formula, symmetry, case, functional, remark, result, experimental value
gallium(II) selenide, "C2/m, no. 12", "two-dimensional structure, 1 ML", rev-vdW-DF2, -, energy of cleavage 0.26 J m⁻², -
Sc3Rh4Zn, "R-3m, no. 166", "Hf dopant on a Sc site (14-fold site), 1 of 12 replaced", DFT (r2SCAN), -, ΔE_sub -0.09 eV, -
LiAlSe2, I-42d, "(110) surface, 8.3 Å film", TM, -, calculated min. direct gap 2.949 eV, "bulk LiAlSe2 (Pna21): band gap 3.6 eV (powder, optical band gap)"
Ag3Cl5, "C2/m, no. 12", -, DFT (r2SCAN), -, atomic volume 24.2 Å³ per atom, -
Zn6S5Te, "R3, no. 146", "Se dopant on a S site (site 3 of 3), 1 of 20 replaced", PET-OMat-S (machine-learned potential), -, ΔE_sub 0.25 eV, -
Zr3B4, Immm, -, hybrid DFT (HSE06), -, calculated VBM–CBM gap 0.00 eV, -
Mg2Rh, "I4/mmm, no. 139", -, DFT (PBEsol), -, density of electronic states g(E) within roughly 0.2 eV on either side of the Fermi level 0.327 states/eV per atom; ⟨v_F⟩ 7.329 10⁵ m/s, -
Y3MoO6, "R-3, no. 148", -, hybrid DFT (HSE06), -, second-order elastic constant C33 198.0 GPa; second-order elastic constant C44 61.20 GPa; largest single-site spin moment (m_max) 2.010 μB; Poisson's ratio (Hill) 0.331, -
Hf2Sn2S7Se, "Pm, no. 6", "neutral S vacancy (site 6 of 7), 24 atoms per supercell", rVV10, -, calculated HOMO-LUMO gap 0.000 eV, -
TaMo7, "P4/mmm, no. 123", "neutral C at an interstitial site, 32-site supercell, μ_Ta at the Ta-rich limit", hybrid DFT (HSE06), doubtful: it includes the strain energy of another functional's geometry, energy of formation 1.00 eV, -
tungsten monohydride, "P-3m1, no. 164", "Ta dopant on a W site, 1 of 18 replaced", AM05, -, density of electronic states g(E) within roughly 0.4 eV on either side of the Fermi level 0.392 states/eV per atom, -
B2 PdCu, "Pm-3m, no. 221", "Au dopant on a Pd site, 1 of 16 replaced", DFT (r2SCAN), -, ΔE_sub -0.16 eV, -
FePO4, C2, "As substituting for P, 1 in 4", PBEsol+DMFT, -, largest long-lived d-shell local moment in the paramagnetic state 4.696 μB; highest instantaneous on-site magnetic moment of the d electrons 4.724 μB, -
In4Se3S, "Pmm2, no. 25", "Sn dopant on an In site (site 4 of 4), 1 of 16 replaced", HSE06+D3(BJ), "doubtful: a missing or small moment may come from starting with too little spin, or none", net spin magnetisation per cell 0.000 μB; largest single-site spin moment (m_max) 0.000 μB, -
Mn3Co, -, "slab cut parallel to the (0001) plane, thickness ≈ 8 Å, Ni substituted for the outermost Co", DFT (PBEsol), -, density of electronic states g(E) within roughly 0.2 eV on either side of the Fermi level 1.143 states/eV per atom, -
cadmium indate, "I41/amd, no. 141", "W dopant on a Cd site, 1 of 4 replaced", WC, doubtful: it includes the strain energy of another functional's geometry, ΔE_sub 2.60 eV, -